First-principles data

* KICl2 (potassium dichloroiodate) (C2/c): DFT-r2SCAN formation enthalpy -1.30 eV atom⁻¹
* Pd3AgAu2O6 (P2/m): DFT-PBEsol longitudinal wave speed c_L in a polycrystal 4.448 km/s, v_t (polycrystal) 1.640 km/s, Debye temperature from elastic wave velocities 232.8 K
* Zn3Ir (I4/mmm), keeping the Zn3Al lattice: DFT-HSE06 calculated band gap 0.00 eV
* Y4In2O (I4/mmm): OFR2 (remark: doubtful: it includes the strain energy of another functional's geometry) formation enthalpy -1.24 eV atom⁻¹
* rhombohedral barium bismuthate (R-3), +2.25% biaxial strain parallel to (11-20): DFT-PBEsol atomic volume 16.6 Å^3/atom; vs expt.: unstrained BaBiO3 (R-3): volume 16.52 Å³/atom (diffraction)
* RuMoCN (Amm2): BEEF-vdW atomic volume 10.2 Å^3/atom
* MgBeZn4Se2Te4 (Cm): DFT-HSE06 formation enthalpy -0.74 eV atom⁻¹
* LaPtSbO6 (P312), +1.6% biaxial strain parallel to (0001): HSE12 calculated minimum direct energy gap 4.658 eV
* RbHS (rubidium hydrosulfide) (Cmcm), +2% biaxial strain parallel to (001): DFT-PBEsol atomic volume 25.5 Å^3/atom
* NaScTe2 (R-3m): DFT-r2SCAN mean κ_lat (T = 300 K) 2.833 W/mK, κ_L perpendicular to c at 300 K 3.558 W/mK, c-axis lattice thermal conductivity at 300 K 1.382 W/mK, directionally averaged lattice thermal conductivity at 300 K without isotope scattering 2.881 W/mK
* CaCdZn2Te4 (R3m): DFT-PBEsol formation enthalpy -0.57 eV atom⁻¹
* Ti5Ta (P-62m): DFT-HSE06 formation enthalpy 0.06 eV atom⁻¹